Task: estimate the GFN1-xTB (tight binding) result for niobium selenide (NbSe2) (space group R-3m).
Answer: density of states within about 0.2 eV of the Fermi level 1.192 states/eV per atom and mean Fermi velocity 2.048 10⁵ m/s

Task: estimate the SCAN result for Ni4GeSi3 (space group R3) (remark: doubtful: it includes the strain energy of another functional's geometry).
Answer: formation energy -0.33 eV/atom

Task: estimate the DFT (PBE) result for tantalum cobalt nickel silicide (Ta4CoNi3Si4) (space group Pm).
Answer: formation energy -0.69 eV/atom

Q: What does DFT (PBE) give for niobium molybdenum chromium nitride (NbMo2CrN4) (space group P2/m) (under biaxial strain of +1.5% in the (100) plane)?
A: The net magnetic moment is 0.17 μB/atom.

Task: estimate the PW91 result for NaSn2 (space group I4/mmm) (remark: doubtful: the cell is unstable against strain in DFT).
Answer: elastic constant C11 26.34 GPa, elastic constant C12 48.56 GPa, elastic constant C13 22.68 GPa, elastic constant C33 32.57 GPa and elastic constant C44 9.85 GPa

Task: estimate the MACE-MPA-0 (machine-learned potential) result for titanium chromium carbide (TiCrC) (space group P3m1).
Answer: elastic constant C44 69.63 GPa, Poisson's ratio (Hill average) 0.308, longitudinal speed of sound in a polycrystal 7.448 km/s, transverse speed of sound in a polycrystal 3.921 km/s and elastic Debye temperature 583.4 K

Task: estimate the DFT (PBEsol) result for ordered Ba0.5Ca0.5VO3 (space group P4/mmm) (in the unit cell of SrCaV2O6) (remark: doubtful).
Answer: largest spin moment on one atom 0.312 μB

Task: estimate the DFT (PBEsol) result for InGaO3 (space group R-3) (+1% uniaxial strain along [1-100]).
Answer: lattice constant a 5.276 Å, lattice constant c 14.08 Å, density 6.875 g/cm³, mean distance to the nearest neighbour 1.989 Å, shortest distance from In to its first shell of neighbours 2.109 Å and longest distance from In to its first shell of neighbours 2.289 Å

Task: estimate the HSE06@PBE result for ordered Al0.25Ga0.75P0.25As0.75 (space group Pm).
Answer: calculated smallest direct gap 1.651 eV

Q: What does PET-OMat-S (machine-learned potential) give for hafnium titanium chromium carbide (Hf2Ti2CrC5) (space group R-3m)?
A: The bulk modulus is 231 GPa.

Task: estimate the SevenNet-0 (machine-learned potential) result for gold aluminum telluride (AuAlTe2) (space group P3m1).
Answer: bulk modulus 44 GPa

Task: estimate the DFT-LDA result for MnPS3 (space group C2/m) (strained +3.6% in shear between [010] and [100]).
Answer: largest spin moment on one atom 3.989 μB
Experiment gives unstrained MnPS3 (C2/m) an ordered moment of 4.43 μB (for Mn, by neutron diffraction).

Task: estimate the MACE-MPA-0 (machine-learned potential) result for MgAs2O6 (space group Cmmm) (remark: without LO-TO splitting).
Answer: highest zone-center phonon frequency 764 cm-1

Q: What does DFT (PBEsol) give for niobium molybdenum sulfide (NbMoS4) (space group P-6m2) (under uniaxial strain of +0.5% in the [1-100] direction)?
A: The density of states within about 0.2 eV of the Fermi level is 0.428 states/eV per atom.

Task: estimate the HSE06@PBE result for Ge3Si13 (space group Cm) (+0.8% biaxial strain in the (001) plane).
Answer: calculated band gap 1.03 eV

Task: estimate the DFT (PBEsol) result for B1 LaSb (under biaxial strain of +1.5% in the (001) plane).
Answer: mean Fermi velocity 5.924 10⁵ m/s, energy relative to the unstrained cell 7.040 meV/atom and mean in-plane stress, positive in tension 2.107 GPa

Task: estimate the GFN1-xTB (tight binding) result for ordered MoSe0.25S1.75 (space group Cm) (remark: doubtful: it relaxed to a cell whose proportions differ from the given one's by over 8%; without LO-TO splitting).
Answer: highest zone-center phonon frequency 402 cm-1

Task: estimate the DFT (PBEsol) result for delafossite AlCuO2 (space group R-3m) (under biaxial strain of -0.8% in the (0001) plane) (remark: doubtful).
Answer: hole mass (harmonic mean over directions) 2.036 m_e
Experimentally, unstrained AlCuO2 (delafossite 3R, R-3m) has a hole mass of 0.6 m_e (single crystal, in the basal plane, 300 K, ARPES).

Q: What does DFT (PBEsol) give for tetragonal BaTiO3 (space group P4mm) (-1.5% biaxial strain in the (001) plane)?
A: The energy relative to the unstrained cell is 5.673 meV/atom and the mean in-plane stress, positive in tension is -4.650 GPa.

Q: What does HSE06@PBE give for GaAl3N4 (space group P-43m) (+1% biaxial strain in the (001) plane)?
A: The calculated smallest direct gap is 4.497 eV.
Experimentally, GaAl3N4 (alloy, P63mc) has a band gap of 5.2 eV (film, doped, 295 K, photoluminescence).

Task: estimate the DFT (PBEsol) result for antifluorite ReK2Cl6 (remark: doubtful).
Answer: mean electron effective mass 1.41 m_e

Q: What does DFT (PBE) give for indium gallium aluminum phosphide (In2GaAl3P6) (space group P3m1) (remark: without LO-TO splitting)?
A: The highest zone-center phonon frequency is 447 cm-1.

Task: estimate the DFT (PBE) result for ordered PdGe0.5Si0.5 (space group Pmn21) (under uniaxial strain of +2% in the [010] direction).
Answer: lattice constant a 3.426 Å, lattice constant b 5.933 Å, lattice constant c 6.255 Å, density 8.189 g/cm³, mean distance to the nearest neighbour 2.509 Å and shortest distance from Si to its first shell of neighbours 2.461 Å

Q: What does SevenNet-l3i5 (machine-learned potential) give for strontium hafnium tin oxide (Sr3HfSnO7) (space group I4mm)?
A: The shear modulus (Hill average) is 74.33 GPa, the Young's modulus (Hill average) is 187.0 GPa, the elastic constant C11 is 255.6 GPa, the elastic constant C12 is 53.69 GPa, the elastic constant C13 is 74.57 GPa and the elastic constant C33 is 243.8 GPa.

Q: What does rSCAN give for ZnCd5S5Se (space group P31m)?
A: The calculated band gap is 1.54 eV.

Q: What does DFT (PBEsol) give for ordered Al0.25In0.75Sb0.5As0.5 (space group Cmm2) (pressure: 3 GPa)?
A: The volume is 28.3 Å³/atom.

Q: What does DFT (PBE) give for intermetallic Ta3Ru2Al3 (space group Pmm2)?
A: The density of states within about 0.2 eV of the Fermi level is 0.558 states/eV per atom.

Q: What does DFT (PBEsol) give for Hf3Zr4C2N5 (space group I4mm)?
A: The density of states within about 0.4 eV of the Fermi level is 0.264 states/eV per atom.

Task: estimate the DFT (PBEsol) result for tantalum niobium nitride (Ta2NbN3) (space group Cm) ((001) plane strained biaxially by +2%, remaining dimensions unchanged).
Answer: mean distance to the nearest neighbour 2.219 Å, shortest distance from Ta to its first shell of neighbours 2.208 Å and longest distance from Ta to its first shell of neighbours 2.264 Å

Q: What does MACE-MPA-0 (machine-learned potential) give for iron nickel oxide (FeNi2O4) (space group Fd-3m) (under biaxial strain of +1% in the (001) plane)?
A: The volume is 10.6 Å³/atom.

Q: What does DFT (r2SCAN) give for Mn3FeGe4 (space group R3) (at 4 GPa)?
A: The net magnetic moment is 1.11 μB/atom.

Task: estimate the DFT (r2SCAN) result for ordered Hf0.5Zr0.5N (space group Pmmn) (under biaxial strain of +2% in the (001) plane).
Answer: mean in-plane stress, positive in tension 10.94 GPa